DFT results

According to DFT-r2SCAN, ZrTiW2N4 in I-4m2, #119 (using the ZrTiNb2N4 cell parameters) has a N(E) within ~0.2 eV of EF of 0.550 states/eV per atom.

According to RPBE, TiRuAgGa in I-4m2 has a N(E) within ~0.2 eV of EF of 0.650 states/eV per atom and a mean carrier speed at the Fermi energy of 3.558 10⁵ m/s.

According to PET-OMAD-S (machine-learned potential), Ru2Pt in P-3m1, #164 has a bulk modulus B of 296 GPa.

Experimentally, KBrO3 (R3m) has a volume of 16.95 Å³/atom (diffraction). According to PET-OMat-S (machine-learned potential), potassium bromate (KBrO3) in R3m, #160 has a mean atomic volume of 19 A^3/atom.

As measured, BP (F-43m) has a band gap of 2.0 eV (300 K). According to DFT-r2SCAN, zinc-blende BP in F-43m has a computed bandgap of 1.4 eV.

According to DFT-PBEsol, ordered Hf0.5Ti0.5B2 in Pmmm, #47 has a longitudinal acoustic velocity (polycrystalline average) of 8.610 km/s, a polycrystalline shear wave velocity of 5.611 km/s and an elastic-constant Debye temperature TD of 877.0 K.

According to DFT-PBEsol, Lu in P63/mmc (remark: doubtful) has a N(E) within ~0.2 eV of EF of 1.629 states/eV per atom.

At the GFN1-xTB (tight binding) level, ordered AgBr0.25Cl0.75 in Pm-3m, #221 shows a Voigt–Reuss–Hill shear modulus of 8.52 GPa, a modulus of elasticity (Hill average) of 24.38 GPa, a ΔE_mix vs. Fm-3m AgCl and Fm-3m AgBr of -0.194 meV per atom, a νH of 0.430, a longitudinal acoustic velocity (polycrystalline average) of 3.503 km/s and a polycrystalline shear wave velocity of 1.226 km/s.

Measurements on unstrained KLaS2 (R-3m) find a volume of 28.79 Å³/atom (300 K, diffraction). At the PET-OMAD-S (machine-learned potential) level, potassium lanthanum sulfide (KLaS2) in R-3m, #166 (ε_biax = +1.5% in the (0001) plane) shows a mean atomic volume of 29 A^3/atom.

According to DFT-PBEsol, TaNbC in P3m1, #156 (using the TaNbN cell parameters) has a N(E) within ~0.2 eV of EF of 0.354 states/eV per atom, a mean carrier speed at the Fermi energy of 3.491 10⁵ m/s, a Drude ħω_p (rms average over x, y and z) of 3.230 eV, a basal-plane Drude plasma energy ħω_p of 3.199 eV, a bare c-axis plasma frequency ωp,c of 3.292 eV and a directionally averaged resistivity–mean free path product of 21.70 10⁻¹⁶ Ω m².

At the DFT (LDA) level, ordered Ge0.25Si0.75 in P-4m2, #115 (+3% [110]/[001] shear strain) shows a total energy per atom referenced to zero strain of 4.260 meV per atom and a σ_shear of 2.216 GPa.

At the DFT-PBEsol level, dibarium nitride (Ba2N) in R-3m, #166 (under an applied pressure of 2 GPa) shows a N(E) within ~0.2 eV of EF of 0.691 states/eV per atom, a mean carrier speed at the Fermi energy of 2.892 10⁵ m/s, a Drude ħω_p (rms average over x, y and z) of 2.494 eV, a basal-plane Drude plasma energy ħω_p of 2.860 eV, a bare c-axis plasma frequency ωp,c of 1.517 eV and a directionally averaged resistivity–mean free path product of 24.10 10⁻¹⁶ Ω m².

In the lab, SnO2 (rutile, P42/mnm) at ambient pressure shows a highest zone-centre phonon of 776 cm⁻¹ (single crystal, B2g, Raman). According to PET-OMAD-S (machine-learned potential), rutile tin(IV) oxide in P42/mnm, #136 (under an applied pressure of 3 GPa) (remark: without LO-TO splitting) has a maximum zone-center phonon frequency (no LO-TO splitting) of 744 cm^-1.

At the DFT-PBEsol level, antifluorite disodium selenide (under an applied pressure of 2 GPa) shows an average electron effective mass of 0.23 m0.

In the lab, unstrained HfN (Fm-3m) shows a volume of 11.53 Å³/atom (diffraction). According to DFT-r2SCAN, rock salt hafnium(III) nitride in Fm-3m, #225 (uniaxial strain ε = +1.6% along [110]) has a mean atomic volume of 12 A^3/atom.

Experiment gives Cu (Fm-3m) at ambient pressure a band gap of 0 eV (a metal, no gap). According to DFT-PBE, fcc copper (under an applied pressure of 12 GPa) has a computed bandgap of 0.0 eV.